Calculated properties

| Crystal | Symmetry | Case | Functional | Remark | Result | experiment |
|---|---|---|---|---|---|---|
| cadmium chloride | R-3m, rhombohedral | - | PBE0@PBE | - | calculated band gap 5.52 eV | band gap = 6.4 eV (single crystal, near-normal-incidence reflectance) |
| bismuth | P4/nmm, tetragonal | 4.5 GPa | PET-OMat-S (machine-learned potential) | - | mean atomic volume 31.1 Å³/atom | Bi (R-3m) at ambient pressure: volume = 34.99 Å³/atom (4 K, diffraction) |
| In$_{6}$P$_{5}$As | C222, orthorhombic | +2.4% biaxial strain in (001), no Poisson relaxation | r²SCAN | - | directionally averaged hole effective mass (harmonic mean) 0.104 mₑ; elastic strain energy 12.93 meV atom⁻¹; average in-plane stress (σ$_{xx}$ + σ$_{yy}$)/2 (tensile > 0) 3.169 GPa | - |
| CaCd2P2 | P-3m1 | +0.8% uniaxial strain along [11-20] | GGA-PBE | - | calculated band gap 0.92 eV | unstrained CaCd2P2 (P-3m1): band gap = 1.58 eV (powder, photoluminescence) |
| K2AuF5 | Cmcm | - | PBE+D3(BJ) | - | lowest zone-center optical phonon frequency (negative if imaginary) 18.72 cm-1 | - |
| cubic strontium stannate | Pm-3m, cubic | - | GGA-PBEsol | - | cell length a 4.055 Å; crystal density 6.333 g/cc; average nearest-neighbor distance 2.196 Å | SrSnO3 (perovskite, Pnma): density = 6.434 g/cm³ (from unit-cell volume) |
| KLaTi2O6 | P4/mmm | - | r²SCAN | - | mean atomic volume 11.9 Å³/atom | - |
| HfZr3Si4O4 | I4mm | - | r²SCAN | - | electronic DOS in a window of about ±0.4 eV centered on the Fermi energy 0.109 states/eV per atom | - |
| ScInGa$_{2}$O$_{6}$ | R3, rhombohedral | +3% equibiaxial strain in (0001) | HSE06 | - | calculated lowest direct bandgap 3.676 eV | - |
| B2 AuMg | Pm-3m, cubic | - | GGA-PBEsol | doubtful | average band velocity magnitude at E$_{F}$ 13.05 10⁵ m/s | - |
| CaTi$_{2}$SnO$_{6}$ | Fm-3m, cubic | - | GGA-PBEsol | - | enthalpy of formation -2.76 eV/atom | - |
| SnSSe | - | sheet, +3% biaxial strain in its plane | PBE+D3 | - | effective mass of electrons 0.36 mₑ | - |